## tetragonal tin(II) telluride [I4$_{1}$md, tetragonal]
BLYP results
average volume per atom: 36.9 A^3/atom
experiment: SnTe (Fm-3m): volume = 31.45 Å³/atom (diffraction)

## Na2Zn2SbAs [P-4m2]
r2SCAN results
average volume per atom: 22.6 A^3/atom

## tetragonal Pd$_{5}$MnAl$_{4}$ [P4/mmm, tetragonal]
MS-B86bl results
remark: not the ground state
spin polarisation near the Fermi level: -5.96 %
largest single-site spin moment (m$_{max}$): 4.123 μ_B

## hexagonal Pd$_{15}$Pt [P-6m2, hexagonal]
SevenNet-l3i5 (machine-learned potential) results
ΔE$_{f}$: 0.00 eV atom⁻¹

## tetragonal IrCr$_{8}$ [I4/mmm, tetragonal], -1.5% uniaxial strain along [001]
AM05 results
calculated E$_{g}$: 0.00 eV

## cubic Ag3TlTiS4 [P-43m]
HSE06 results
unit cell dimension a: 6.195 Å
crystal density: 4.917 g/cm³
average nearest-neighbor distance: 2.470 Å

## monoclinic tantala [C2/m, monoclinic], +1.6% uniaxial strain along [001]
r2SCAN results
remark: doubtful: it relaxed to a cell whose proportions differ from the given one's by over 8%
electron effective mass m*: 0.76 m₀

## Au3PO4 [P-43m]
PBEsol results
remark: without LO-TO splitting
maximum zone-center phonon frequency (no LO-TO splitting): 902 cm^-1